Task: estimate the DFT-PBEsol result for ZnCr2Se4 (space group Fd-3m).
Answer: spin moment of Cr 2.69 μB
In the lab, it shows an ordered moment of 3 μB (for Cr, 4.2 K).

Q: What does BLYP give for Heusler Co2TiAl?
A: The spin moment of Co is 0.62 μB.
Experimentally, it has an ordered moment of 0.35 μB (for Co).

Task: estimate the DFT-PBEsol result for D022 VNi3.
Answer: lattice constant a 3.480 Å and lattice constant c 7.109 Å
In experiments on VNi3 (I4/mmm), a = 3.522, c = 7.184 Å (diffraction).

Task: estimate the DFT-r2SCAN result for zinc-blende CdTe.
Answer: electronic permittivity 7.53
When it is measured, the electronic permittivity is 7.1.

Task: estimate the PBE+U result for rock-salt CoO (space group Fm-3m) (remark: of the electrons alone, at long wavelengths).
Answer: refractive index 2.49 and birefringence 0.0128
When it is measured, the refractive index is 2.33 (B1, at 589 nm).

Q: What does LAK give for L12 TiRh3?
A: The lattice constant a is 3.879 Å.
Experimentally, it has a = 3.845 Å (AuCu3 type).

Task: estimate the PBE+D3 result for KFeO2 (space group Pbca).
Answer: lattice constant a 5.554 Å, lattice constant b 11.166 Å and lattice constant c 15.916 Å
Experimentally, it has a = 5.577, b = 11.227, c = 15.89 Å (diffraction, on the paper's own axes).

Q: What does BLYP give for zinc-blende GaP?
A: The elastic constant C33 is 113 GPa, the elastic constant C44 is 60.8 GPa and the elastic constant C66 is 60.8 GPa.
In experiments on it, the C44 is 70.47 GPa (single crystal, 300 K).

Task: estimate the rVV10 result for pyrite-type MnTe2.
Answer: spin moment of Mn 3.42 μB
Experiment gives it an ordered moment of 4.28 μB (for Mn, 4 K, neutron diffraction).

Task: estimate the vdW-DF2 result for C-type Sc2O3.
Answer: formation energy -3.91 eV/atom
As measured, it has a formation enthalpy of -3.951 eV/atom (C-type).

Task: estimate the BLYP result for InBr (space group Cmcm) (remark: it relaxed far from the starting structure; of the electrons alone, at long wavelengths).
Answer: refractive index 1.67 and birefringence 0.458

Task: estimate the BEEF-vdW result for CoPS3 (space group C2/m).
Answer: volume 19.3 Å³/atom